Computed values

rigid-ion Morse (force field) gives cubic SrZrO3 (Pm-3m) (relaxed at 5 GPa from Pm-3m) a volume of 14.0 Å³/atom. Experiment gives SrZrO3 (Pnma) at ambient pressure a volume of 13.79 Å³/atom (diffraction).
PBEsol gives tetragonal KScZr2O6 (I-42m) a volume of 12.6 Å³/atom.